Calculated properties

crystal & symmetry & case & functional & remark & result & observed \\
\hline
TlAg₂AuBr₆ & P1, triclinic & - & r²SCAN+rVV10 & - & Vzz(Au) -3.52 ×10²¹ V/m²; (Vxx − Vyy)/Vzz at the Au site 0.47; Au NQCC (absolute value) 46.5 MHz; Au NQR frequency ν_NQR (highest line) 24.1 MHz & - \\
CuSi₂P₃ & Cc, monoclinic & - & GW (G₀W₀@r²SCAN) & - & theoretical Eg (direct) 1.05 eV; theoretical fundamental gap including spin–orbit effects 1.05 eV; theoretical spin-orbit-corrected direct band-gap energy 1.05 eV & - \\
CaB4O7 & Pmn21 & - & r²SCAN & - & effective mass of the electron polaron 11 m0 & - \\
MnNi₁₄Pt & Amm2, orthorhombic & - & r²SCAN with spin–orbit coupling & - & Mn orbital moment for magnetization along the c axis 0.018 Bohr magnetons; Pt orbital moment for magnetization along the c axis 0.056 Bohr magnetons; local orbital moment on Mn for spin quantisation along the a axis 0.018 Bohr magnetons; local orbital moment on Pt for spin quantisation along the a axis 0.048 Bohr magnetons & - \\
corundum (alumina) & - & chlorine–hafnium complex (ClO–HfAl) & PBE0 & - & transition level ε(+/2+) measured from the VBM 6.41 eV & - \\
Ca₂Sc₂Si₂O & I4/mmm, tetragonal & electrons as charge carriers & HSE06 with spin–orbit coupling & - & peak thermoelectric power factor per relaxation time at 300 K 3.7 ×10¹⁰ W/(m K² s); peak thermoelectric power factor per relaxation time at 600 K 7.8 ×10¹⁰ W/(m K² s); peak thermoelectric power factor per relaxation time at 900 K 12 ×10¹⁰ W/(m K² s) & - \\
C₄H₄BrCuO₄PS & P2₁/c, monoclinic & - & r²SCAN+rVV10 shifted to the HSE06 gap & - & E_onset (direct absorption, α = 10/μm) 5.59 eV & - \\
Im-3m Fe(110) on I41md NbP(001) & - & - & r²SCAN+rVV10 & the work of separation and contact potential missed their lab checks & minimum distance across the interface d_min 2.24 angstrom; ΔΦ (Fe relative to NbP) 0.52 eV & - \\
AuIn₆Sn₂ & P-62m, hexagonal & - & r²SCAN & - & energy above the ground-state hull 69 meV/atom & - \\
K₂Hg₂NiBr₈ & C2/m, monoclinic & - & r²SCAN+U+rVV10 shifted to the HSE06 gap & - & n∞ 1.98; optical permittivity ε_opt 3.94; n(589 nm) 2.06; long-wavelength Δn 0.261; optical anisotropy Δn (589 nm) 0.303; E_onset (direct absorption, α = 1/μm) 3.16 eV & - \\
SnS(100)/GaP(110) & - & - & r²SCAN+rVV10 with HSE06 band edges & this method missed its lab check & VBO (SnS − GaP) 0.29 eV & - \\
V₃FeRu₂ & P4/mmm, tetragonal & - & r²SCAN with spin–orbit coupling & - & Fe orbital moment for magnetization along the c axis 0.036 Bohr magnetons; Ru orbital moment for magnetization along the c axis 0.010 Bohr magnetons; local orbital moment on Fe for spin quantisation along the a axis 0.036 Bohr magnetons & - \\
Fr₂LiCrF₆ & P-3m1, trigonal & - & r²SCAN with spin–orbit coupling & - & magnetocrystalline anisotropy K -0.030 MJ/m³; MAE -0.034 meV per magnetic atom & - \\
NiCu & Pnma & - & r²SCAN with spin–orbit coupling & - & magnetocrystalline anisotropy K 0.13 MJ/m³; MAE 0.018 meV per magnetic atom; anisotropy field 1.2 T; κ (magnetic hardness) 1.49; theoretical limit of the magnetic energy product (BH)_max 15 kJ/m³ & - \\
half-Heusler yttrium palladium bismuthide & F-43m, cubic & - & GW (G₀W₀@HSE06) & - & theoretical Eg (direct) 0.19 eV; theoretical fundamental gap including spin–orbit effects 0.10 eV; theoretical spin-orbit-corrected direct band-gap energy 0.10 eV & band gap = 0.1 eV (4.6 K, scanning tunnelling spectroscopy) \\
ZrTa(PO₄)₃ & R3c, rhombohedral & at a temperature of 300 K & r²SCAN & - & frequency below which phonons contribute 50% of κL 74 cm^-1; frequency below which phonons contribute 90% of κL 238 cm^-1 & - \\
RbMnCl₂F & P4/mmm, tetragonal & - & r²SCAN with spin–orbit coupling & - & Mn orbital moment for magnetization along the c axis 0.004 Bohr magnetons; local orbital moment on Mn for spin quantisation along the a axis 0.003 Bohr magnetons & - \\
Ge2AsS2 & C2/m & - & r²SCAN with spin–orbit coupling & The undoped crystal's own electrons and holes change the coefficient by 10 μV/K or more up to 10²¹ per cm³ at 300 K, up to 10²¹ at 600 K and up to 10²¹ at 900 K, and the second set's often at heavier doping and lower temperature too. Those values hang on the overlap, and on giving electrons and holes the same relaxation time. r2SCAN can close a real gap. HSE06 gives these bands no gap & S (undoped, third-best conducting axis, 300 K) 5 uV/K & - \\
KAu(SeO4)2 & C2/m & - & r²SCAN & - & Vzz(Au) -5.31 ×10²¹ V/m²; (Vxx − Vyy)/Vzz at the Au site 0.42 & - \\
W₅Si₃(110)/trigonal SiO₂(01-11) junction & - & - & r²SCAN+rVV10 & this method failed a lab check: work of separation & separation work 1.74 J/m2 & - \\
Mg₄AuIn₃ & P4/mmm, tetragonal & Mössbauer hyperfine parameters of 197Au & r²SCAN & - & Au quadrupole splitting 0.89 mm/s; Vzz(Au) 8.36 ×10²¹ V/m²; (Vxx − Vyy)/Vzz at the Au site 0.00 & - \\
Ca₂Ti₃O₈ & C2/m, monoclinic & hydrogen interstitial (Hᵢ) & DD-RSH-CAM & further charges may be stable & transition level ε(−/0) measured from the VBM 5.85 eV; transition level ε(−/0) measured down from the CBM 0.01 eV & - \\
C₁₀H₈AuCl₂N₃O₃ & C2/c, monoclinic & Mössbauer hyperfine parameters of 197Au & r²SCAN+rVV10 & - & Au quadrupole splitting -0.67 mm/s; Vzz(Au) -5.59 ×10²¹ V/m²; (Vxx − Vyy)/Vzz at the Au site 0.93 & - \\
Y₃WB₇ & Cmcm, orthorhombic & - & r²SCAN with spin–orbit coupling & The undoped crystal's own electrons and holes change the coefficient by 10 μV/K or more up to 10²¹ per cm³ at 300 K, up to 10²¹ at 600 K and up to 10²¹ at 900 K, and the second set's often at heavier doping and lower temperature too. Those values, of which some even have their sign reversed, hang on the overlap, and on giving electrons and holes the same relaxation time. r2SCAN can close a real gap. HSE06 gives these bands no gap & intrinsic Scc(600 K) -6 uV/K & - \\